DFT results

We ran r²SCAN on the potassium nickel vanadium oxide K4NiV2O6 in C2/m and found that its largest spin moment on one atom is 1.550 μB.
When Sb2Se3 in Pnma is calculated with LDA (remark: doubtful: the k-points may have missed a band edge, or a crossing of bands), the mean electron effective mass is 0.49 m_e. As measured, it has an electron mass of 2.2 m_e.
We ran LDA on a sheet of niobium telluride NbTe2 and found that its formation energy is -0.3 eV/atom.
We ran GGA-PBE on TiNbSi4 in F222 (+1.5% uniaxial strain along [001]) and found that its density of states within about 0.2 eV of the Fermi level is 0.269 states/eV per atom.
We ran GGA-PBE on the gallium tin carbide GaSnC2 in R-3m (P = 7.5 GPa) and found that its volume is 12 Å³/atom.
We ran GGA-PBEsol on InAlPAs in Pmm2 and found that its hole mass (harmonic mean over directions) is 0.185 m_e.
We ran GGA-PBEsol on the cobalt oxide CoO in R3m ((0001) in-plane biaxial strain of -2%) (remark: doubtful) and found that its energy relative to the unstrained cell is 5.998 meV/atom.
When the lithium manganese fluoride Li2MnF6 in P-31c (+1.5% [0001] uniaxial strain) is calculated with GGA-PBE, the net magnetic moment is 0.3 μB/atom.
We ran LAK on ordered ZnS0.2Te0.8 in R3m and found that its mean electron effective mass is 0.20 m_e.
We ran GGA-PBEsol on the tantalum carbide Ta2C3 in Pnma (in the Ta2N3 lattice) and found that its mean distance to the nearest neighbour is 2.129 Å and its mean distance from the C site to its first shell of neighbours is 2.183 Å.
We ran MACE-MPA-0 (machine-learned potential) on Mg3SeTe2 in P-6m2 and found that its volume is 25 Å³/atom.
We ran WC on PtInSn in P4/mmm (remark: doubtful: it includes the strain energy of another functional's geometry) and found that its energy relative to the Pmmn order is 6.934 meV/atom.
When SnPbGeSi in Pmm2 (+3% (001) biaxial strain, out-of-plane dimension fixed) is calculated with GGA-PBEsol, the density of states within about 0.4 eV of the Fermi level is 0.128 states/eV per atom, the energy relative to the unstrained cell is 16.57 meV/atom and the mean in-plane stress, positive in tension is 2.918 GPa.
We ran GGA-PBE on HfOs in Pm-3m (+2% biaxial strain in the (111) plane, other dimensions held) and found that its lowest optical phonon at the zone centre (negative if imaginary) is 131.6 cm⁻¹.
When the zirconium chromium boride Zr2CrB2 in P4/mbm is calculated with GGA-PBE (remark: not the ground state), the calculated band gap is 0.0 eV.
When tetragonal Tl2Ba2CuO6 is calculated with r²SCAN, the volume is 16 Å³/atom. In the lab, Tl2Ba2CuO6 (Cmce) shows a volume of 15.87 Å³/atom (diffraction).